| Formula | Space group | Theory | V/N [Å³/atom] | experiment |
|---|---|---|---|---|
| RuSi | P-6m2 | PET-OMat-S (machine-learned potential) | 13.6 | - |
| BaEuO2 | P4/mmm | MACE-MPA-0 (machine-learned potential) | 19.5 | - |
| body-centered cubic W | - | r2SCAN meta-GGA | 16.0 | volume 15.85 Å³/atom (298 K, diffraction) |
| Zr₄C₃N | Pm3̄m | DFT (PBEsol) | 12.5 | - |
| KSn₂AsBr₂ | P6̄m2 | r2SCAN meta-GGA | 31.2 | - |
| InGaAl2N4 | Cm | DFT (PBEsol) | 11.9 | - |
| Ru₂CoPt₄Ge₂Si₂ | P3m1 | DFT (PBEsol) | 14.9 | - |
| tetragonal rutile VO₂ | - | DFT (PBEsol) | 9.6 | volume 9.77 Å³/atom (diffraction) |
| CoMoGe₂ | P2₁ | DFT (PBEsol) | 13.8 | - |
| In3GaP4 | Amm2 | PBE+D3(BJ) | 24.4 | - |
| W₂MoSiGe₅ | C2 | DFT (PBE) | 15.3 | - |
| PdNiGeSi | Pmn2₁ | DFT (PBEsol) | 13.9 | - |
| W₅Mo | Cmmm | PET-OMat-S (machine-learned potential) | 16.1 | - |
| InBGaAl2P5 | R3m | GFN1-xTB (tight binding) | 20.7 | - |
| TeSe₃ | Cmmm | PET-OMat-S (machine-learned potential) | 25.2 | - |
| Ba₄F₄BrClI₂ | I4mm | DFT (PBEsol) | 26.4 | - |
| Zn2SeTe | R3m | Stillinger-Weber (force field) | 25.6 | - |
| Cs₂MnH₃F₃ | Fmm2 | PET-OMat-S+D3(BJ) (machine-learned potential) | 19.5 | - |
| In₄O₃Te₃ | Cm | PET-MAD-S 1.6 (machine-learned potential) | 23.1 | - |
| WSSe | R3m | DFT-LDA | 18.2 | - |
| chalcopyrite CdGeAs2 | I-42d | r2SCAN meta-GGA | 25.3 | - |
| GaBP₂ | P3m1 | PET-OMat-S (machine-learned potential) | 16.0 | - |
| Cd3S2Te | P-3m1 | MACE-MPA-0 (machine-learned potential) | 23.4 | - |
| ScZn₃ | P6₃/mmc | PET-MAD-S 1.6 (machine-learned potential) | 16.1 | - |